DFT results

r2SCAN run on Cr2Ag2SiS6 (C2/m, no. 12), (010)-oriented surface, 15.4 Å film (remark: not the ground state) finished: EA = 4.53 eV
r2SCAN run on Bi2CuZnPd10 (I4/mmm, no. 139) finished: formation energy = -0.21 eV atom⁻¹
vdW-DF2 run on Nb5Sn (C2/m), Sb substituting for Sn, 1 in 4 finished: density of electronic states g(E) within roughly 0.4 eV on either side of the Fermi level = 0.942 states/eV per atom
BEEF-vdW run on V2Ti5C3 (R-3m, no. 166), B-for-C substitution (B_C) (site 1 of 2), 1 in 12 (remark: doubtful: the cells may differ in a second way, such as a distortion that only some of them made, so their differences needn't come from the stated change) finished: density of electronic states g(E) within roughly 0.4 eV on either side of the Fermi level = 0.859 states/eV per atom
r2SCAN run on InAgScY (F-43m, no. 216), neutral In on the Ag site (In_Ag), 32-atom cell, from the pure elements finished: E_form = -0.31 eV
r2SCAN run on AlPtLa2 (R3m, no. 160), (11-20)-oriented surface, 13.6 Å film finished: density of electronic states g(E) within roughly 0.2 eV on either side of the Fermi level = 0.841 states/eV per atom
HSE12s run on CdK2SiTe4, (100)-oriented slab, about 13 Å thick (on the ordered crystal's own axes) finished: computed band gap = 2.00 eV
PBEsol run on SnGe3Se3Te (Cm, no. 8), (010)-oriented surface, 6.1 Å film finished: E_vac − E_VBM = 4.71 eV
PBEsol run on Ru5Rh, (100) film, about 12 Å thick ({10-11} on the underlying hexagonal axes), with Ni for the outermost Ru finished: density of electronic states g(E) within roughly 0.2 eV on either side of the Fermi level = 1.202 states/eV per atom
HSE06 run on chalcopyrite copper indium sulfide finished: computed largest eigenvalue gap in the neighborhood of the Fermi level = 1.211 eV, computed E_LUMO − E_HOMO = 1.211 eV; vs lab value: band gap 1.53 eV (chalcopyrite, single crystal, 300 K, spectroscopic ellipsometry)
HSE06 run on Ag2ZnSnS4 (I-42m), Ru substituting for Ag, 1 in 10 finished: total magnetization of the cell = 3 μB, largest local spin magnetic moment μ_spin = 2.414 μB
PBEsol run on NiCoLaAs2 (I-4m2, no. 119) finished: net magnetization = 0.14 μB per atom
WC run on Mo2Ti3, (0001)-oriented slab, about 9 Å thick ({111} on the underlying cubic axes), with Nb for the outermost Ti finished: density of electronic states g(E) within roughly 0.2 eV on either side of the Fermi level = 1.280 states/eV per atom
N12 run on Rh4Ir (R-3m, no. 166), (10-11)-oriented surface, 6.9 Å film finished: electron work function = 4.58 eV
HSE06 run on La4AgZn3 (P4/mmm), Pd substituting for Ag, 1 in 4 finished: density of electronic states g(E) within roughly 0.4 eV on either side of the Fermi level = 0.758 states/eV per atom
HSE06 run on Ge5Se3S3 (Cm, no. 8) (remark: doubtful: it includes the strain energy of another functional's geometry) finished: mixing enthalpy with respect to C2/m Ge5Se6 and C2/m Ge5S6 = 5.517 meV atom⁻¹